First-principles data

trigonal Zn₂Cu₃Sb (space group P-3m1) by DFT-LDA => atomic volume 14.3 Å³ per atom
trigonal MoV₅ (space group P-3m1), (0001) in-plane biaxial strain of +1.2% by hybrid DFT (HSE06) => atomic volume 13.5 Å³ per atom
tetragonal PdO (space group P42/mmc) by hybrid DFT (HSE06) => atomic volume 12.4 Å³ per atom; vs measured: volume = 12.23 Å³/atom (diffraction)
tetragonal Ti₂Zr₃Mg (space group P4/mmm) by r2SCAN+SOC => atomic volume 21.3 Å³ per atom
LuIn2Te2S2 (space group Cm) by hybrid DFT (HSE06) => atomic volume 28.4 Å³ per atom
rhombohedral RhV₃Hf₂ (space group R-3m) by DFT (PBEsol) => atomic volume 15.7 Å³ per atom
tetragonal ordered MgSn₀.₅Ge₀.₅As₂ (space group I-4) by DFT (r2SCAN) => atomic volume 26.1 Å³ per atom
Mg4ZnS5 (space group R3m) by PET-MAD-S 1.6 (machine-learned potential) => atomic volume 22.0 Å³ per atom
orthorhombic Ga₂BaSe₄ (space group Cccm) by DFT (r2SCAN) => atomic volume 29.4 Å³ per atom
orthorhombic Ti₂Ta (space group Cmmm) by PET-OMat-S (machine-learned potential) => atomic volume 17.4 Å³ per atom
cubic InMgCl₃ (space group Pm-3m) by AM05 => atomic volume 24.6 Å³ per atom
cubic InRhPtSc (space group F-43m) by DFT (r2SCAN) => atomic volume 16.9 Å³ per atom